| Formula | Space group | Functional | Volume [Å³/atom] | lab value |
|---|---|---|---|---|
| MgAl2SiN4 | Pmn21 | DFT (r2SCAN) | 10.5 | - |
| AuSb2 (gold diantimonide) | Pa-3 | optB86b-vdW | 25.6 | volume = 24.60 Å³/atom (diffraction) |